Simulation summary

Crystal; Space group; System; experiment; Functional; Remark; Result
cobalt oxide Co3O4; Fd-3m; -1.5% biaxial strain in the (111) plane; -; PBEsol; not the ground state; net moment 0.43 μB/atom
tantalum niobium oxide TaNbO5; P21/m; -; -; HSE06; -; calculated smallest direct gap 3.573 eV
strontium scandium tin oxide SrSc2SnO6; R32; at 12 GPa; -; PBE; -; change in volume -8.331 %
wurtzite ZnSe; -; -; ZnSe (zinc blende, F-43m): highest zone-centre phonon 205 cm⁻¹ (powder, 300 K, Raman scattering); PBE; without LO-TO splitting; top optical phonon 201 cm-1
AlB7N8; Fmm2; at 1 GPa; -; PET-OMAD-S+D3(BJ) (machine-learned potential); -; volume 8.9 Å³/atom
1T-SnSSe; -; -; -; HSE06; -; calculated smallest direct gap 2.060 eV
Al-W compound AlW6; Fmmm; -; -; GFN1-xTB (tight binding); -; lowest optical phonon at the zone centre (negative if imaginary) -71.44 cm⁻¹
potassium bismuth hafnium oxide KBiHf2O6; Amm2; +0.75% biaxial strain in the (100) plane; -; PET-OMat-S (machine-learned potential); -; "energy relative to the unstrained cell 1.283 meV/atom; mean in-plane stress, positive in tension 1.842 GPa"
SiGe3C4; P-43m; -; -; LDA; -; volume 11.3 Å³/atom
magnesium zinc tungsten oxide MgZnW2O8; P2; -; -; PET-OMAD-S (machine-learned potential); -; "shear modulus (Hill average) 56.48 GPa; Young's modulus (Hill average) 150.1 GPa; Poisson's ratio (Hill average) 0.329; longitudinal speed of sound in a polycrystal 5.477 km/s; transverse speed of sound in a polycrystal 2.764 km/s; elastic Debye temperature 415.4 K"
ordered Si0.5Sn0.5; R3m; -; -; PET-OMAD-S (machine-learned potential); -; energy of formation 0.14 eV/atom
VTiGe2Si2; F222; -; -; MACE-MPA-0 (machine-learned potential); -; volume 14.4 Å³/atom
ordered Ge1.5Si1.5N4; Imm2; -; -; r2SCAN; -; "lattice constant a 5.631 Å; lattice constant b 5.654 Å; lattice constant c 7.981 Å; density 5.414 g/cm³; mean distance to the nearest neighbour 1.853 Å; shortest distance from Si to its first shell of neighbours 1.790 Å"
GeSSe; Cc; -; -; PBE; doubtful: it includes the strain energy of another functional's geometry; energy relative to the I212121 order -0.881 meV/atom
Ag-Pb compound Ag2Pb; Fm-3m; -; -; PET-MAD-S 1.6 (machine-learned potential); without LO-TO splitting; top optical phonon 118 cm-1
Ni2Hf2GeSi3; Pm; -; -; SevenNet-l3i5 (machine-learned potential); doubtful: it relaxed to a cell whose proportions differ from the given one's by over 8%; lowest optical phonon at the zone centre (negative if imaginary) 78.14 cm⁻¹
yttrium nitride YN; Fm-3m; on the lattice of ScN; -; PET-OMat-S (machine-learned potential); -; "shear modulus (Hill average) 188.7 GPa; Young's modulus (Hill average) 485.6 GPa; elastic constant C11 848.2 GPa; elastic constant C12 144.7 GPa; elastic constant C44 121.0 GPa; Poisson's ratio (Hill average) 0.287"
rubidium cadmium fluoride RbCdF3; Pm-3m; on the lattice of CsCdF3; -; PBE; -; static permittivity 19.9
α-MoSi2; -; -; -; LAK; -; density of states within about 0.2 eV of the Fermi level 0.063 states/eV per atom
thorium technetium silicide ThTc2Si2; I4/mmm; -1.6% biaxial strain in the (001) plane; -; optB86b-vdW; -; volume 17.5 Å³/atom
IrAg3; Cmmm; at 4 GPa; -; MACE-MPA-0 (machine-learned potential); -; volume 16.5 Å³/atom
WNbMoTaN4; Pmm2; +3% shear strain between [100] and [010]; -; PBEsol; -; calculated band gap 0.00 eV
hcp Hf; P63/mmc; -; -; WC; -; "density of states within about 0.2 eV of the Fermi level 0.801 states/eV per atom; mean Fermi velocity 3.926 10⁵ m/s; Drude plasma energy (mean over directions) 4.233 eV; Drude plasma energy (in the basal plane) 4.152 eV; Drude plasma energy (along c) 4.390 eV; resistivity times mean free path, ρλ (mean over directions) 13.65 10⁻¹⁶ Ω m²"
AgLaTiO4; I4mm; -; -; PBEsol; -; calculated smallest direct gap 2.197 eV